First-principles data

MACE-MPA-0 (machine-learned potential) run on WPd₄ [#87] finished: volume per atom = 15 Å3/atom
r2SCAN+SOC run on V₂CrMn [#123], antimony dopant on a chromium site, 1 of 8 replaced finished: electronic DOS in a window of about ±0.4 eV centered on the Fermi energy = 0.638 states/eV per atom
HSE run on Mg₂ScPd(110) slab [#216], slab thickness = 9.4 Å finished: computed VBM–CBM gap = 0.0 eV
HSE run on Ca₂Sc₂Sb₂P(100) slab [#139], slab thickness = 9.7 Å finished: computed VBM–CBM gap = 0.0 eV
DFT-LDA run on Ir₂ZnGa(110) slab [#123], slab thickness = 12.7 Å finished: electron work function = 5.4 eV
r²SCAN run on RuBiO₄(001) slab [#14], slab thickness = 7.3 Å finished: electron work function = 5.1 eV
HISS run on TaW₂B₄ [#71] finished: electronic DOS in a window of about ±0.4 eV centered on the Fermi energy = 0.251 states/eV per atom
HSE run on SrMgZn₂F₈(010) slab [#65], slab thickness = 3.5 Å finished: nearest-neighbor distance averaged over all atoms = 2.009 angstrom, film thickness measured between the outermost atomic centers = 2.525 angstrom, shortest interatomic distance = 1.888 angstrom
r2SCAN+rVV10 run on CsMnInCl₆(11-20) slab [#149], slab thickness = 9.8 Å finished: total magnetic moment per atom = 0.6 μB/atom
HSE run on Ti₂WC₂ [#160] finished: elastic modulus C33 = 521.4 GPa, elastic modulus C44 = 148.8 GPa, Hill-averaged Poisson ratio = 0.277
PET-OMAD-S (machine-learned potential) run on SrCu₃ [#166], gold dopant on a copper site (site 1 of 2), 1 of 24 replaced finished: substitutional energy = -0.7 eV
r²SCAN run on NiFe [#141] finished: electronic DOS in a window of about ±0.2 eV centered on the Fermi energy = 0.785 states/eV per atom, Fermi-surface average of v_F = 3.358 10⁵ m/s, electron spin polarization in an energy window around E_F = -65.73 %, max. atomic spin moment m_s = 3.041 μ_B; vs lab value: NiFe (alloy, Fm-3m): ordered moment = 2.6 μB (for Fe, neutron diffuse scattering)
HSE run on CaCo₂Si₂N [#139] (remark: doubtful: it includes the strain energy of another functional's geometry) finished: ΔE_f = -0.5 eV per atom
HSE run on Sn₃Ge₂Si₃ [#25] finished: computed occupied-unoccupied gap = 0.099 eV
GGA-PBEsol run on Cs₂Tl₃Cl₅(010) slab [#12], slab thickness = 4.6 Å finished: ionization potential (IP) = 5.1 eV
HSE run on SrAg₂Te₂(001) slab [#15], slab thickness = 6.8 Å finished: computed VBM–CBM gap = 1.7 eV
r2SCAN+rVV10 run on Ba₂TaS₂Se₂ [#139] finished: electronic DOS in a window of about ±0.4 eV centered on the Fermi energy = 0.365 states/eV per atom
r2SCAN+SOC run on Nb₂MoRu [#123], neutral ruthenium-site vacancy, 32-atom supercell finished: electronic DOS in a window of about ±0.4 eV centered on the Fermi energy = 0.500 states/eV per atom
HSEsol run on Ru₂Co₃Ni(11-20) slab [#156], slab thickness = 6.5 Å finished: max. atomic spin moment m_s = 2.140 μ_B
GGA-PBEsol run on MnFePd₃Ni₃ [#99], silver dopant on a manganese site, 1 of 4 replaced finished: electronic DOS in a window of about ±0.4 eV centered on the Fermi energy = 0.825 states/eV per atom, electron spin polarization in an energy window around E_F = -30.56 %, net magnetic moment of the simulation cell (spin only) = 33.92 μ_B, max. atomic spin moment m_s = 3.700 μ_B
GGA-PBEsol run on Ti₂ZnSn [#123], aluminum dopant on a tin site, 1 of 8 replaced finished: substitutional energy = 0.0 eV
MS-PBEl run on MoIr₅ [#12] (remark: doubtful: it includes the strain energy of another functional's geometry) finished: ΔE_f = -0.2 eV per atom
r2SCAN+rVV10+SOC run on NbPt₂(110) slab [#139], slab thickness = 9.6 Å finished: electronic DOS in a window of about ±0.2 eV centered on the Fermi energy = 0.571 states/eV per atom
GGA-PBEsol run on HfVAu₄(110) slab [#123], slab thickness = 7.4 Å finished: total magnetic moment per atom = 0.3 μB/atom